| formula | space group | system | theory | result | experiment |
|---|---|---|---|---|---|
| YbPt | Pm-3m | +1.2% biaxial strain in the (111) plane | DFT-HSE06 | mean atomic volume 21.5 Å^3/atom | unstrained YbPt (Pnma): volume = 20.63 Å³/atom (diffraction) |
| B1 aluminum nitride | - | [001] axis strained uniaxially by +1.5% | TASK | direction-averaged hole mass mh (harmonic mean) 0.602 m0 | - |